HSE06@PBE predicts that SnSiO4 (Pmn2_1, #31) (+1.5% equibiaxial strain in (100), other strain components zero) has a computed bandgap of 3.5 eV. HSE06 predicts that zinc-blende HgSe (F-43m, #216) (biaxially strained by -0.75% in the (001) plane) has a computed bandgap of 0.0 eV. Measurements on unstrained HgSe (F-43m) find a band gap of 0.0 eV (zero-gap material). LDA gives Bi2TeSe (P3m1) (-4.5% uniaxial strain along [1-100], other dimensions held) a computed bandgap of 0.0 eV. HSE06@PBE gives Mg2BrCl3 (Cm) a computed bandgap of 6.2 eV. HSE06@PBE predicts that InGa3O6 (Cm, #8) has a computed bandgap of 3.2 eV. In experiments on (In0.25Ga0.75)2O3 (alloy), the band gap is 4.55 eV (film). mBJ gives PbAg2ZrTe4 (Cmm2) a computed bandgap of 1.3 eV. PBE0@PBE gives Ag2ClBr (R-3m, #166) (biaxially strained by -1.5% in the (0001) plane) a computed bandgap of 2.8 eV. HSEsol predicts that ZrSi3O8 (Cmmm) has a computed bandgap of 4.7 eV. PBEsol0 gives Ag2CdGeSe4 (P1, #1) a computed bandgap of 1.3 eV. LDA predicts that SiC (Cm) has a computed bandgap of 0.0 eV. When SiC (4H polytype, P63mc) is measured, the band gap is 3.26 eV. HSE06@PBE gives alpha-LiAlO2 (R-3m) (+0.5% biaxial strain in the (0001) plane) a computed bandgap of 8.2 eV. PBE+D3 gives HgCdSe2 (P3m1, #156) (in the HgZnSe2 lattice) a computed bandgap of 0.2 eV. AM05 predicts that HfTi3 (Pmmm) has a computed bandgap of 0.0 eV. GW (G0W0 from PBEsol) gives ideal beta-cristobalite GeO2 a computed bandgap of 6.5 eV. Experimentally, GeO2 (rutile, P42/mnm) has a band gap of 4.68 eV (10 K, optical absorption). PBEsol predicts that CdPbH3F3 (Pmmm, #47) has a computed bandgap of 0.0 eV. GW (G0W0 from PBE) predicts that rhombohedral GeSe (R3m, #160) (+2% equibiaxial strain in (0001), other strain components zero) has a computed bandgap of 0.3 eV. In experiments on unstrained GeSe (orthorhombic distorted rocksalt, Pnma), the band gap is 1.1 eV.